Calculated properties

crystal & space group & system & measured & method & remark & result \\
\hline
LaSbN2I2 & Pmm2 & - & - & rev-vdW-DF2 & doubtful & DOS near E$_{F}$ (about ±0.2 eV) 0.297 states/eV per atom \\
zirconium & Ibam & - & Zr (Im-3m): volume 23.72 Å³/atom (diffraction) & DFT-r2SCAN & - & volume 23.5 Å3/atom \\
cadmium selenide & P6$_{3}$/mmc & - & - & DFT (LDA) & doubtful & DOS near E$_{F}$ (about ±0.2 eV) 0.049 states/eV per atom \\
barium aluminum niobate & Fm-3m & - & - & PBE+D3(BJ) & - & lowest Γ-point phonon frequency excluding acoustic modes (imaginary reported as negative) 134.2 1/cm \\
BiSbSeTe2 & R3m & +1.2% biaxial strain in the (0001) plane & - & PET-OMat-S+D3(BJ) (machine-learned potential) & - & energy relative to the unstrained structure 2.191 meV/atom; mean in-plane normal stress in the tension-positive convention 0.905 GPa \\
Tl$_{3}$NbSe$_{4}$ & I-43m & +1% equibiaxial strain in (110) & - & DFT-PBE & - & energy relative to the unstrained structure 0.414 meV/atom; mean in-plane normal stress in the tension-positive convention 0.231 GPa \\
KZnP & P63/mmc & +2% biaxial strain in the (0001) plane, other dimensions held & - & PBE+D4 & - & energy relative to the unstrained structure 8.648 meV/atom; mean in-plane normal stress in the tension-positive convention 2.704 GPa \\
WMoGeSi3 & Amm2 & +1% biaxial strain in the (100) plane & - & DFT-PBEsol & - & distance from Si to its farthest first-shell neighbor 2.736 Å; lattice strain Δd/d$_{0}$ of the (100) planes -0.349 % \\
In$_{6}$As$_{5}$N & P31m & - & - & DFT-r2SCAN & - & formation energy per atom -0.29 eV atom⁻¹ \\
Sr$_{2}$Mg$_{3}$As$_{2}$O$_{2}$ & I4/mmm & - & - & DFT-HSE06 & - & calculated VBM–CBM gap 1.97 eV \\
cubic Ca$_{3}$PCl$_{3}$ & - & - & - & DFT (LDA) & - & CBM effective mass 0.45 m0 \\
Fe$_{3}$CoNi & Fmm2 & -2.4% equibiaxial strain in (100) & - & PET-OMat-S (machine-learned potential) & - & volume 11.3 Å3/atom \\
tantalum disulfide & - & free-standing 2D crystal, in-plane ε$_{xx}$ = ε$_{yy}$ = +1.6% & - & PW91 & - & calculated VBM–CBM gap 0.00 eV \\
layered hexagonal aluminum nitride & - & P63/mmc starting geometry & AlN (wurtzite, P63mc): bulk modulus 202 GPa & DFT-r2SCAN & - & bulk modulus 223 GPa \\
Ga$_{5}$AlP$_{5}$As & Cm & at a pressure of 1 GPa & - & r2SCAN+rVV10 & - & calculated minimum vertical band gap 1.209 eV \\
rhombohedral barium titanate & - & uniaxial strain ε = -1.5% along [0001] & unstrained BaTiO3 (R3m): volume 12.84 Å³/atom (diffraction) & rigid-ion Morse (force field) & doubtful & volume 12.7 Å3/atom \\
Li$_{2}$CoSe$_{2}$ & P-4m2 & - & - & HSEsol & not the ground state & highest spin moment of any atom 2.543 μB \\
TiMoN$_{2}$ & P-3m1 & - & - & PET-OMAD-S (machine-learned potential) & without LO-TO splitting & highest phonon wavenumber at q = 0 (without LO–TO splitting) 582 1/cm \\
KLaTi2O6 & P4/mmm & -1.5% biaxial strain in the (100) plane & - & DFT (LDA) & - & energy relative to the unstrained structure 7.665 meV/atom; mean in-plane normal stress in the tension-positive convention -7.019 GPa \\
NaYPb$_{2}$O$_{6}$ & P4/mmm & at a pressure of 4 GPa & - & optB88-vdW & doubtful & DOS near E$_{F}$ (about ±0.2 eV) 0.057 states/eV per atom \\
Sn$_{4}$PbGeS$_{6}$ & C2/m & - & - & PET-OMAD-S (machine-learned potential) & - & bulk modulus 57 GPa \\
HfZr$_{3}$S$_{8}$ & C2/m & - & - & PET-OMAD-S (machine-learned potential) & - & volume 18.5 Å3/atom \\
Hf$_{2}$NbTiSi$_{4}$ & Pm & - & - & DFT-PBEsol & - & formation energy per atom -0.81 eV atom⁻¹ \\
Y$_{2}$SbBi & R-3m & - & - & DFT-PBEsol & - & density ρ 7.168 g/cm^3; mean distance to the closest neighbouring atom 3.077 Å; unit cell dimension a 4.365 Å; c-axis lattice parameter 21.42 Å; mean distance between the yttrium site and the 6 closest atoms 3.088 Å \\